Computed values

* Mo3Ru3AgAl (Pmm2), sheared by +4.5% between the [010] and [001] axes: r2SCAN average nearest-neighbor distance ⟨dNN⟩ 2.456 angstrom, shortest Al–X distance (X in the first shell) 2.613 angstrom, maximum distance from Al to its first-shell neighbors 2.840 angstrom
* 15R-ZnS, under uniaxial strain of +1.5% in the [0001] direction: PET-OMat-S (machine-learned potential) E(ε) − E(0) 1.680 meV/atom, longitudinal stress in uniaxial tension (+) or compression (−) 1.768 GPa
* CoIr4Zn (P4/mmm), on the lattice of CoPt4Zn: HSE06 calculated band gap Eg 0.00 eV
* IrCo3Ni (Imm2), +2% (010) biaxial strain: HSE06 DOS within ~0.4 eV of EF 0.425 states/eV per atom, largest local spin magnetic moment μ_spin 2.212 μB
* Ag2GeSTe2 (Cmc21), under uniaxial strain of -1.6% in the [100] direction: HSE06 lowest photon energy hν with α ≥ 10 μm⁻¹ 1.315 eV, reflectivity R(λ = 589 nm) 30.22 %, refractive index n (λ = 589 nm) 3.117, extinction coefficient at 589 nm 0.959, refractive index n (λ = 193 nm) 1.871, extinction coefficient at 193 nm 1.838
* SrTi2HfO6 (P4/mmm), pressure: 6 GPa: r²SCAN+rVV10 DOS within ~0.2 eV of EF 0.450 states/eV per atom
* BaAu4Se3 (Cmcm): r2SCAN calculated band gap Eg 0.00 eV
* SiO2 (P21/c): CHGNet 0.3.0+D3(BJ) (machine-learned potential) V/N 15.9 Å^3/atom [experimental value: SiO2 (P3121): volume = 12.62 Å³/atom (diffraction)]
* Ti4FeCo3 (I4/mmm), I4/mmm order with 42% unlike pairs: PBEsol DOS within ~0.4 eV of EF 1.001 states/eV per atom, near-EF spin polarization 16.00 %, largest local spin magnetic moment μ_spin 0.760 μB, total energy with respect to the P4/mmm-ordered phase 1.732 meV/atom
* β-Nb2C (P-31m), -1% uniaxial strain along [11-20]: r2SCAN c-axis length 4.958 angstrom, volumetric mass density 7.836 g/cm³, average nearest-neighbor distance ⟨dNN⟩ 2.178 angstrom, shortest Nb–X distance (X in the first shell) 2.174 angstrom, maximum distance from Nb to its first-shell neighbors 2.212 angstrom, average strain perpendicular to the loading direction 0.300 % [experimental value: unstrained Nb2C (hexagonal, P-31m): a = 5.417, c = 4.972 Å; unstrained Nb2C (β, hexagonal): density = 7.85 g/cm³ (X-ray density)]
* Y3PbC (Pm-3m), (110) plane strained biaxially by +1.6%, remaining dimensions unchanged: PBEsol DOS within ~0.2 eV of EF 0.471 states/eV per atom, E(ε) − E(0) 7.222 meV/atom, avg. in-plane stress (+ = tension) 3.106 GPa
* C12H16NiO2Se8 (P-1): TM (remark: doubtful) hole effective mass mh* harmonically averaged over directions 2.100 m₀